Simulation summary

scheelite-type LuVO4 (I41/a), +1% uniaxial strain along [110] by DFT-r2SCAN → mean atomic volume 11.4 Å3/atom; vs experiment: unstrained LuVO4 (I41/amd): volume = 12.80 Å³/atom (298 K, diffraction)